Calculated properties

KCd2Zn2P3 in R-3m by hybrid DFT (HSE06) -> theoretical smallest direct gap 1.06 eV
KZnP in P213 by hybrid DFT (HSE06) -> theoretical electronic band gap 1.94 eV
B2 MgPd, (110) facet by DFT (r2SCAN) -> E_vac − E_F 4.12 eV
Ca3Al2Si6 in P-3m1 by DFT (r2SCAN) -> total magnetic moment per atom 0.00 μB/atom
Li2TiMoO6 in Pnn2 by hybrid DFT (HSE06) -> theoretical electronic band gap 3.19 eV
ScAlO3 in P63/mmc by r2SCAN+rVV10 -> mass density 3.87 g/cc, energy relative to the most stable decomposition products 25 meV/atom, E_coh 6.92 eV atom⁻¹ [observed: ScAlO3 (perovskite, Pnma): density = 4.28 g/cm³]
tetragonal GeO2 by r2SCAN+rVV10 -> shear modulus 150 GPa, Young's modulus 376 GPa [observed: shear modulus = 150.9 GPa (rutile, 293 K, Hill average of single-crystal elastic constants, ultrasonic pulse), Young's modulus = 378 GPa (tetragonal)]
beta-Li5AlO4 by GW (G0W0 from r2SCAN) -> theoretical electronic band gap 8.37 eV
alpha-Ca2P2O7 by DFT (r2SCAN) -> cell volume per atom 13.0 Å^3/atom [observed: Ca2P2O7 (P41): volume = 12.27 Å³/atom (diffraction)]
CoBe3Al2 in P63/mmc by DFT (r2SCAN) -> theoretical electronic band gap 0.00 eV
HoPO4 in I41/amd by DFT (r2SCAN) -> cell volume per atom 11.8 Å^3/atom [observed: volume = 11.86 Å³/atom (diffraction)]
LuYNi in Pnma by DFT (r2SCAN) -> cell volume per atom 22.4 Å^3/atom